Computed values

compound, space group, system, functional, remark, magnetic moment [μB/atom], lab value
H4FeO2Br2, No. 12, spins parallel, LDA, -, 0.44, -
NiVO4, No. 13, at 1.5 GPa, PBEsol, -, 0.15, -
Co3Ge, No. 194, -, r2SCAN, -, 1.09, -
FeIr4, No. 12, "-3% biaxial strain in the (001) plane, other dimensions held", PBEsol, -, 0.00, -
FePdPtAu5, No. 25, -, PBEsol, not the ground state, 0.44, -
Mn6FeGaO2, Fm-3m, -, HSE06, -, 2.33, -
RhSeSO8, No. 8, at 4 GPa, LDA, -, 0.09, -
AgCuNiO2, No. 62, -, r2SCAN, -, 0.38, -
CoNi2In, I-4m2, -, PBEsol, -, 0.45, -
Hf2VS6, No. 148, at 2 GPa, LDA, -, 0.11, -
Mn3Ga, No. 25, -, HSE12s, -, 3.33, "Mn3Ga (D022, I4/mmm): saturation moment per atom 0.26 μB"
Fe2PdPtTe8, No. 12, -1% biaxial strain in the (001) plane, v2-sregTM, -, 0.16, -
Heusler TiCo2Sn, -, -, LDA, -, 0.37, saturation moment per atom 0.5275 μB
BaSrRu2O6, Imm2, -, r2SCAN, -, 0.40, -
Nb3Co8Pt, P3m1, at 12 GPa, MGGAC, -, 1.10, -
CoCu2, No. 164, "+3% biaxial strain in the (0001) plane, other dimensions held", PBEsol, -, 0.52, -
CoPd2, Cmcm, spins up-up-down-down, WC, -, 0.00, -
Ru2IrCo3Ni2, No. 47, "+1.5% biaxial strain in the (001) plane, other dimensions held", OFR2, -, 0.82, -
CaBi3Fe3TiO12, No. 146, on the lattice of SrBi3Fe3TiO12, PBEsol, -, 0.55, -
Pt4Co4Ga, I4/mmm, -, PBEsol, -, 0.88, -
FeRuPt4Ni4, P4mm, -, HSE12s, -, 1.21, -
NpOI, No. 129, -, r2SCAN+D3(BJ), -, 1.33, -
Fe4Al3Ge, No. 123, -, TM, -, 0.21, -
Fe6GaGe, No. 187, -3% biaxial strain in the (0001) plane, SCAN, -, 1.79, -